## ScRh2Si2 in I4/mmm
PET-OMAD-S (machine-learned potential) results
volume: 15 Å³/atom

## Fe3Pd5 in P4/mmm
DFT (PBEsol) results
volume: 14 Å³/atom

## AgCu3Ni2Sn2 in R-3m
DFT (PBEsol) results
volume: 14 Å³/atom

## AmP in Fm-3m
DFT (PBEsol) results
volume: 22 Å³/atom
experiment: volume = 23.29 Å³/atom (diffraction)

## Fe2Co3Pt2 in C2/m
HISS results
volume: 14 Å³/atom

## CdSn3Se4 in R-3m
PET-OMat-S (machine-learned potential) results
volume: 27 Å³/atom

## Sr2TiMnSe6 in P-3m1
PET-OMat-S (machine-learned potential) results
volume: 25 Å³/atom

## Na5AuBrCl3 in Cm
DFT (r2SCAN) results
volume: 24 Å³/atom

## CoCu2Al3 in P3m1
PET-OMat-S (machine-learned potential) results
volume: 13 Å³/atom

## BaIrSbF in P4/nmm
PET-MAD-S 1.6 (machine-learned potential) results
volume: 23 Å³/atom

## PbAl2TiO6 in C2/c
DFT (PBEsol) results
volume: 13 Å³/atom

## Mg3ZnO4 in P4/nmm
DFT (PBEsol) results
volume: 9 Å³/atom

## NbCoPtAl in F222
MACE-MPA-0 (machine-learned potential) results
volume: 15 Å³/atom

## Sr3Zn3Ga in P-1
DFT (PBEsol) results
volume: 27 Å³/atom

## Ti6GaC in R-3
DFT (PBEsol) results
volume: 15 Å³/atom

## Cd5Sn3S8 in Pmm2
DFT (r2SCAN) results
volume: 22 Å³/atom